Calculated properties

intermetallic Ru$_{2}$FeV (space group No. 225), same cell size and shape as Ru$_{2}$FeSn by PET-OMat-S (machine-learned potential) → arithmetic mean of the Voigt and Reuss shear moduli 68.63 GPa, isotropic Young's modulus in the Voigt–Reuss–Hill (VRH) scheme 180.5 GPa, stiffness matrix element C11 253.4 GPa, stiffness matrix element C12 116.7 GPa, stiffness matrix element C44 68.82 GPa, ν$_{H}$ 0.315
wolfram by SevenNet-0 (machine-learned potential) → arithmetic mean of the Voigt and Reuss shear moduli 31.35 GPa, isotropic Young's modulus in the Voigt–Reuss–Hill (VRH) scheme 90.88 GPa, stiffness matrix element C11 366.9 GPa, stiffness matrix element C12 267.1 GPa, stiffness matrix element C44 22.75 GPa, ν$_{H}$ 0.450 [experiment: shear modulus 152 GPa (bcc), Young's modulus 411 GPa (isotropic), C11 523.3 GPa (single crystal, 298 K), C12 198 GPa (bcc, single crystal, 298 K), C44 151 GPa (bcc, single crystal, 298 K), Poisson's ratio 0.28 (polycrystal, 295 K)]
Ca3PbS (space group Pm-3m), at 1 GPa by RPBE+D3 (remark: doubtful: differences from other cells or methods may come from unequal k-meshes, smearings or other settings) → arithmetic mean of the Voigt and Reuss shear moduli 27.65 GPa, isotropic Young's modulus in the Voigt–Reuss–Hill (VRH) scheme 66.96 GPa, stiffness matrix element C11 93.12 GPa, stiffness matrix element C12 11.39 GPa, stiffness matrix element C44 21.18 GPa, ν$_{H}$ 0.211
zinc-blende Sn$_{0.5}$Ge$_{0.5}$ by GFN1-xTB (tight binding) → arithmetic mean of the Voigt and Reuss shear moduli 22.66 GPa, isotropic Young's modulus in the Voigt–Reuss–Hill (VRH) scheme 60.91 GPa, stiffness matrix element C11 86.39 GPa, stiffness matrix element C12 54.31 GPa, stiffness matrix element C44 28.57 GPa
LuIn$_{2}$GaO$_{6}$ (lutetium indium gallium oxide) (space group No. 146) by MACE-MPA-0 (machine-learned potential) → arithmetic mean of the Voigt and Reuss shear moduli 63.86 GPa, isotropic Young's modulus in the Voigt–Reuss–Hill (VRH) scheme 168.4 GPa, stiffness matrix element C11 269.7 GPa, stiffness matrix element C12 138.1 GPa, stiffness matrix element C13 98.01 GPa, stiffness matrix element C33 206.9 GPa
molybdenum by MACE-MPA-0 (machine-learned potential) → arithmetic mean of the Voigt and Reuss shear moduli 109.4 GPa, isotropic Young's modulus in the Voigt–Reuss–Hill (VRH) scheme 293.5 GPa, stiffness matrix element C11 515.8 GPa, stiffness matrix element C12 202.8 GPa, stiffness matrix element C44 85.86 GPa [experiment: shear modulus 120 GPa (bcc), Young's modulus 320 GPa (fiber), C11 460 GPa (bcc), C12 168 GPa (single crystal, 298 K), C44 110 GPa (single crystal, 293 K, ultrasonic)]
intermetallic CoRh (space group No. 156) by MACE-MPA-0 (machine-learned potential) → arithmetic mean of the Voigt and Reuss shear moduli 119.1 GPa, isotropic Young's modulus in the Voigt–Reuss–Hill (VRH) scheme 305.0 GPa, stiffness matrix element C11 425.9 GPa, stiffness matrix element C12 158.0 GPa, stiffness matrix element C13 128.3 GPa, stiffness matrix element C33 404.9 GPa
HfMnP (hafnium manganese phosphide) (space group No. 129) by PET-OMat-S (machine-learned potential) → arithmetic mean of the Voigt and Reuss shear moduli 118.4 GPa, isotropic Young's modulus in the Voigt–Reuss–Hill (VRH) scheme 295.2 GPa, stiffness matrix element C11 315.5 GPa, stiffness matrix element C12 172.8 GPa, stiffness matrix element C13 104.1 GPa, stiffness matrix element C33 354.9 GPa